DFT results

compound & space group & case & expt. & theory & remark & result \\
\hline
Mn2TiMoO7 & Cm, no. 8 & cell parameters taken from Mn2GeMoO7 & - & PBEsol & - & average nearest-neighbor distance 1.840 Å; Ti-site bond length averaged over the 4 nearest neighbours 1.838 Å \\
ScInAl2N4 & P3m1, no. 156 & ε_biax = -1.5% in the (11-20) plane & - & PBE & - & ε_s 11.1 \\
ScAl2InO6 & R3, no. 146 & cell parameters taken from ScInGa2O6 & - & BLYP & - & calculated smallest valence-to-conduction band gap at the same k-point 3.196 eV \\
Pb4S2SeTe & R3m, no. 160 & ε_biax = -2% in the (0001) plane & - & PBEsol & - & calculated smallest valence-to-conduction band gap at the same k-point 0.468 eV \\
Ti3WAl8 & Amm2, no. 38 & - & - & r²SCAN & - & formation energy from the elements -0.36 eV per atom \\
HfMo2VO8 & P-4m2 & - & - & LAK & - & net magnetic moment μ 0.15 Bohr magnetons per atom \\
Ge3Si3N8 & Pm, no. 6 & uniaxial [010] strain of -0.75% & - & PBEsol & - & E(ε) − E(0) 0.984 meV per atom; uniaxial stress (+ tensile, − compressive) -3.423 GPa \\
K2GeF6 & P-3m1, no. 164 & uniaxial [0001] strain of +1.5% & - & PBEsol & doubtful & harmonic mean of the directional hole effective masses 6.572 m0 \\
In4TeSe2S & P3m1 & P3m1 order with 25% unlike pairs & - & PBE+D3(BJ) & - & average volume per atom 30.0 Å³/atom \\
Ba4Ni3F14 & P-62m & - & - & PBE+U & - & average volume per atom 15.7 Å³/atom \\
MgNiZn & Imma, no. 74 & - & - & SevenNet-l3i5 (machine-learned potential) & - & lowest optical phonon frequency at Γ (imaginary shown as negative) 53.25 1/cm \\
Ba2ZrTiO6 & Pmm2, no. 25 & external pressure of 6 GPa & - & B3LYP & - & calculated smallest valence-to-conduction band gap at the same k-point 4.431 eV \\
PdNi3Ge4 & Pm, no. 6 & external pressure of 15 GPa & - & PBEsol & - & average volume per atom 12.7 Å³/atom \\
Mg3CuO4 & Pm-3m, no. 221 & - & - & MACE-MPA-0 (machine-learned potential) & - & average volume per atom 9.6 Å³/atom \\
Sc2O3 & Ia-3, no. 206 & cell parameters taken from Y2O3 & unstrained Sc2O3 (cubic, Ia-3): band gap 6.0 eV & r²SCAN & - & calculated smallest valence-to-conduction band gap at the same k-point 4.229 eV \\
PdFe2Co & P-6m2, no. 187 & - & - & LDA & - & net magnetic moment μ 1.77 Bohr magnetons per atom \\
In2SeS & P3m1, no. 156 & P3m1-type order, 33% pairs of dissimilar atoms & - & r²SCAN+D3(BJ)-ATM & - & E − E(P-6m2 order, 33% unlike pairs) -0.011 meV per atom \\
TaWO5 & Amm2, no. 38 & ε_biax = +3% in the (100) plane & - & PBEsol & - & density of states within about 0.2 eV of the Fermi energy 0.524 states/eV per atom; average in-plane stress (tensile positive) 15.24 GPa \\
K2NiF4-type Sr2TiO4 & - & external pressure of 4 GPa & - & PBEsol & doubtful & m_e* 0.57 m0 \\
TiSiC2 & P3m1, no. 156 & - & - & PBEsol & without LO-TO splitting & top zone-centre optical mode 820 1/cm \\
fcc Co & - & spin polarisation off & Co (Fm-3m): volume 11.13 Å³/atom (291 K, diffraction) & PBE & - & average volume per atom 10.4 Å³/atom \\
Nb2CrSe4 & C2/m, no. 12 & uniaxial [100] strain of +1% & - & r²SCAN & doubtful & density of states within about 0.2 eV of the Fermi energy 0.773 states/eV per atom; E(ε) − E(0) 0.747 meV per atom; uniaxial stress (+ tensile, − compressive) 1.369 GPa \\
Zr2N2O & I4/mmm, no. 139 & external pressure of 1.5 GPa & - & PBEsol & - & a-axis length 3.976 Å; c 11.00 Å; crystal density 4.324 g cm⁻³; average nearest-neighbor distance 2.029 Å; d_min(N–first shell) 2.142 Å; longest N bond length in the first coordination shell 2.142 Å \\
hcp Fe & - & - & - & r²SCAN & - & density of states within about 0.2 eV of the Fermi energy 1.126 states/eV per atom \\